At the DFT (r2SCAN) level, Ta2TiWCo8 (space group No. 115) shows a density of states within about 0.4 eV of the Fermi level of 1.062 states/eV per atom, a spin polarisation near the Fermi level of -12.60 % and a largest spin moment on one atom of 1.544 μB.
When C5H6N2O4 (P-1) is measured, the volume is 9.88 Å³/atom (293 K, diffraction). At the r²SCAN+D3(BJ)-ATM level, C5H6N2O4 (space group No. 2) shows a volume of 9.3 Å³/atom.
At the mBEEF level, Ta3TiMo2Pt2 (space group No. 107) shows a density of states within about 0.2 eV of the Fermi level of 0.703 states/eV per atom.
Experiment gives Mo0.25W0.75S2 (alloy, P63/mmc) a band gap of 2.27 eV (1 layer, 300 K, scanning tunnelling spectroscopy). At the HSEsol level, W3MoS8 (space group Imm2) (-3% biaxial strain in the (010) plane) shows a calculated smallest direct gap of 1.941 eV.
According to vdW-DF2, C18Br6 (space group No. 43) (pressure: 1.5 GPa) has a calculated smallest direct gap of 1.503 eV.
At the HISS level, RbBr (space group No. 160) shows a mean electron effective mass of 0.39 m_e.
According to MACE-MPA-0 (machine-learned potential), Cs2Ca2PAs (space group No. 51) has a volume of 35.3 Å³/atom.
At the PET-OMat-S (machine-learned potential) level, Cu2CdSiS4 (space group No. 40) shows a formation energy of -0.38 eV/atom.
At the PET-MAD-S 1.6+D3(BJ) (machine-learned potential) level, Cs2NaSbBr6 (space group No. 225) shows a longitudinal speed of sound in a polycrystal of 2.769 km/s, a transverse speed of sound in a polycrystal of 1.556 km/s and an elastic Debye temperature of 156.6 K.
At the DFT-PBEsol level, Cu2Co7Ni (space group No. 156) (pressure: 20 GPa) shows a volume of 9.8 Å³/atom.
At the DFT (r2SCAN) level, V2CrMo (space group P4/mmm) (on the lattice of V2CrMn) shows a density of states within about 0.2 eV of the Fermi level of 0.650 states/eV per atom, a mean Fermi velocity of 6.358 10⁵ m/s, a shear modulus (Hill average) of 96.79 GPa, a Young's modulus (Hill average) of 266.1 GPa, an elastic constant C11 of 475.7 GPa and an elastic constant C12 of 341.1 GPa.
According to MACE-MPA-0 (machine-learned potential), Mg3Ni3P4 (space group No. 215) has a longitudinal speed of sound in a polycrystal of 5.854 km/s, a transverse speed of sound in a polycrystal of 2.648 km/s and an elastic Debye temperature of 348.6 K.
According to DFT-PBEsol, Cd3MgS2Te2 (space group No. 160) (remark: without LO-TO splitting) has a highest zone-center phonon frequency of 358 cm-1.
At the DFT (r2SCAN) level, Hf2OsAl3 (space group No. 194) shows a volume of 16.7 Å³/atom.
According to PET-OMAD-S (machine-learned potential), ordered Nb0.5Ta0.5Ir3 (space group No. 187) has a formation energy of -0.66 eV/atom.
At the DFT (LDA) level, LiCd2InSe4 (space group No. 121) (under biaxial strain of +1.5% in the (001) plane) shows a calculated smallest direct gap of 0.897 eV.